Li3YV4O12 (P1)
functional: PBE+U
unit-cell parameter a: 6.379 Å
length of lattice vector b: 6.387 Å
lattice parameter c: 6.390 Å

antifluorite Mg2Ge (Fm-3m)
functional: PBE
conduction-band effective mass: 0.21 m₀
lab value: electron mass 0.18 m_e (quoted in a review)